{"compound": "Sc2RuSn", "space_group": "No. 123", "method": "SCAN+rVV10", "remark": "doubtful: it includes the strain energy of another functional's geometry", "formation energy [eV per atom]": -0.7}
{"compound": "NbWNi2Ge2", "space_group": "Pmn21", "method": "SevenNet-0 (machine-learned potential)", "formation energy [eV per atom]": -0.3}
{"compound": "Mg3Y3CuZn2", "space_group": "P-62m", "method": "r2SCAN", "formation energy [eV per atom]": -0.3}
{"compound": "Cu2ZnAlGa", "space_group": "Fmm2", "method": "SevenNet-l3i5 (machine-learned potential)", "formation energy [eV per atom]": -0.1}
{"compound": "Fe2AlB2", "space_group": "No. 127", "method": "PBEsol", "formation energy [eV per atom]": -0.4}
{"compound": "UOS (uranium oxysulfide)", "space_group": "No. 129", "method": "HSE06", "remark": "doubtful: it includes the strain energy of another functional's geometry", "formation energy [eV per atom]": -3.0}
{"compound": "HfTaGe", "space_group": "No. 129", "method": "PBEsol", "formation energy [eV per atom]": -0.6}
{"compound": "LuB2C2", "space_group": "P4/mbm", "method": "PBEsol", "formation energy [eV per atom]": -0.4}
{"compound": "TiMoSe4", "space_group": "Cm", "system": "sheet, 1 layer", "method": "vdW-DF3-opt2", "remark": "doubtful: it includes the strain energy of another functional's geometry", "formation energy [eV per atom]": -0.7}
{"compound": "YCuS2", "space_group": "P3m1", "method": "PBEsol", "formation energy [eV per atom]": -1.4}
{"compound": "RuRh2", "space_group": "I4/mmm", "method": "MS-PBEl", "remark": "doubtful: it includes the strain energy of another functional's geometry", "formation energy [eV per atom]": 0.0}
{"compound": "Y3AuZn2", "space_group": "P-3m1", "method": "PET-OMat-S (machine-learned potential)", "formation energy [eV per atom]": -0.6}
{"compound": "Ra4Mg4Sb3PH4", "space_group": "No. 156", "method": "r2SCAN+rVV10", "remark": "doubtful: it includes the strain energy of another functional's geometry", "formation energy [eV per atom]": -0.9}
{"compound": "BaCaF2", "space_group": "No. 166", "method": "PBEsol+D3", "remark": "doubtful: it includes the strain energy of another functional's geometry", "formation energy [eV per atom]": -2.9}
{"compound": "Sn3Ge2Se10", "space_group": "C2/m", "system": "sheet, 1 layer", "method": "HSE06+D3(BJ)", "remark": "doubtful: it includes the strain energy of another functional's geometry", "formation energy [eV per atom]": -0.2}
{"compound": "Mo2Ga2C", "space_group": "No. 194", "method": "PET-MAD-S 1.6 (machine-learned potential)", "formation energy [eV per atom]": -0.2}
{"compound": "MgZn2V2O8", "space_group": "No. 12", "method": "LDA", "formation energy [eV per atom]": -2.5}
{"compound": "Ba4Sr4SiGe3", "space_group": "No. 215", "method": "r2SCAN", "formation energy [eV per atom]": -0.6}
{"compound": "TiNbMoAl", "space_group": "P4mm", "method": "HSE06", "remark": "doubtful: it includes the strain energy of another functional's geometry", "formation energy [eV per atom]": -0.3}
{"compound": "In3GaTeSeS2", "space_group": "No. 6", "method": "PET-OMAD-S+D3(BJ) (machine-learned potential)", "remark": "doubtful: it relaxed to a cell whose proportions differ from the given one's by over 8%", "formation energy [eV per atom]": -0.5}
{"compound": "Li4Y3LuPt4Ge4", "space_group": "P-43m", "method": "PET-OMAD-S (machine-learned potential)", "formation energy [eV per atom]": -0.8}
{"compound": "Ru3Pt3Ag4Cu4", "space_group": "P-1", "method": "optB88-vdW", "remark": "doubtful: it includes the strain energy of another functional's geometry", "formation energy [eV per atom]": 0.2}
{"compound": "K4Pt2TeSe3", "space_group": "No. 8", "method": "HSE06", "formation energy [eV per atom]": -1.0}
{"compound": "SrScAs", "space_group": "P4/nmm", "method": "OFR2", "remark": "doubtful: it includes the strain energy of another functional's geometry", "formation energy [eV per atom]": -1.0}
{"compound": "HfTi2Te3", "space_group": "P-62c", "method": "HSE06", "formation energy [eV per atom]": -0.7}
{"compound": "Ti5Mn3In", "space_group": "Imm2", "method": "r2SCAN", "remark": "doubtful: it includes the strain energy of another functional's geometry", "formation energy [eV per atom]": 0.0}
{"compound": "MgZn4CdHg4Se4Te6", "space_group": "No. 1", "method": "PBEsol+D3", "remark": "doubtful: it includes the strain energy of another functional's geometry", "formation energy [eV per atom]": -0.3}
{"compound": "ScMnFe4", "space_group": "No. 216", "method": "SCAN+rVV10", "formation energy [eV per atom]": 0.0}
{"compound": "HfSiO4", "space_group": "I41/amd", "method": "MS2", "formation energy [eV per atom]": -3.4, "expt.": "formation enthalpy -2050 kJ/mol (powder, 298 K, drop solution calorimetry)"}
{"compound": "CoIrPt4Al8", "space_group": "No. 12", "method": "optPBE-vdW", "remark": "doubtful: it includes the strain energy of another functional's geometry", "formation energy [eV per atom]": -0.9}
{"compound": "NaLiRu2O4", "space_group": "No. 43", "method": "PBEsol", "formation energy [eV per atom]": -1.1}
{"compound": "La2S3 (lanthanum sulfide)", "space_group": "No. 167", "method": "PET-MAD-S 1.6 (machine-learned potential)", "formation energy [eV per atom]": -2.5, "expt.": "La2S3 (phase not stated): formation enthalpy -289 kcal/mol (298 K)"}